Simulation summary

[r²SCAN] Ag2PdS2 in Cmc21: volume = 18.7 Å³/atom
[r2SCAN+D3(BJ)] Tl₂O₂ClI in No. 25: volume = 23.6 Å³/atom
[LDA] RuAu in No. 164: volume = 15.1 Å³/atom
[PBEsol] GaAl₂BN₄ in No. 6: volume = 9.4 Å³/atom
[MACE-MPA-0 (machine-learned potential)] LaCuO₃ in No. 167, -1.2% uniaxial strain parallel to [112̄0]: volume = 11.8 Å³/atom; vs expt.: unstrained LaCuO3 (R-3c): volume = 11.54 Å³/atom (diffraction)
[HSE06] BaMgZrSe₄ in No. 125, (001) in-plane biaxial strain of +1.6%: volume = 33.5 Å³/atom
[mBEEF] Ra₂ZnF₆ in No. 164: volume = 16.0 Å³/atom
[BEEF-vdW] wurtzite gallium(III) nitride in No. 186: volume = 11.9 Å³/atom; vs expt.: volume = 11.52 Å³/atom (diffraction)
[SOGGA] InAlPSb in No. 160: volume = 26.9 Å³/atom
[WC] CrB-type yttrium monosilicide, -1.5% uniaxial strain parallel to [010]: volume = 20.9 Å³/atom
[PET-MAD-S 1.6 (machine-learned potential)] WPdPt in No. 63, (100) in-plane biaxial strain of +3.6%: volume = 15.8 Å³/atom
[r2SCAN+D3(BJ)] fcc copper: volume = 11.2 Å³/atom; vs expt.: volume = 11.81 Å³/atom (diffraction)
[MACE-MPA-0 (machine-learned potential)] Sc2SiO5 in Cmc21: volume = 11.8 Å³/atom
[PET-OMat-S (machine-learned potential)] CrMn2Ni in Fm-3m, +3.6% biaxial strain in the (001) plane: volume = 12.6 Å³/atom
[HSE06] NiCuGa₂ in No. 119: volume = 12.8 Å³/atom
[optB86b-vdW] Zr₃PtAl₃Si₂ in No. 189: volume = 17.0 Å³/atom
[PBEsol+D3] Ga₂AlP₂Sb in No. 156, at 3 gigapascals: volume = 21.9 Å³/atom
[Stillinger-Weber (force field)] Cd2Zn2STe2Se in Pm: volume = 27.3 Å³/atom
[HSE06+D3(BJ)] In₄Se₃S in No. 160, at 2 gigapascals: volume = 26.0 Å³/atom
[PBEsol] NbTaAl₁₀ in No. 149: volume = 16.0 Å³/atom
[r²SCAN] GaAlNSb in No. 160: volume = 18.6 Å³/atom
[PET-MAD-S 1.6 (machine-learned potential)] Cd₇Se₅Te₂ in No. 166: volume = 24.4 Å³/atom
[PET-OMat-S (machine-learned potential)] Ta₂W₂MoN₅ in No. 156: volume = 10.6 Å³/atom
[r²SCAN] pentacopper silicide in No. 189: volume = 11.5 Å³/atom
[PBEsol+U] MgCd₃STe₃ in No. 160: volume = 31.5 Å³/atom
[LDA] NiCuAs in No. 216: volume = 13.4 Å³/atom
[mBEEF] CaCdAl8O14 in C2: volume = 12.4 Å³/atom
[rVV10] GaSH in No. 1: volume = 19.1 Å³/atom
[r2SCAN+D3(BJ)-ATM] yttrium pentaphosphide in No. 11, +1.6% uniaxial strain parallel to [010]: volume = 20.3 Å³/atom
[WC] ZnCdSe₂ in No. 65: volume = 27.2 Å³/atom
[HISS+SOC] L12 TaRh₃ in No. 221: volume = 14.1 Å³/atom; vs expt.: volume = 14.38 Å³/atom (diffraction)
[rSCAN] copper indium diselenide in No. 115, (001) in-plane biaxial strain of +3%: volume = 25.0 Å³/atom; vs expt.: unstrained CuInSe2 (I-42d): volume = 24.30 Å³/atom (293 K, diffraction)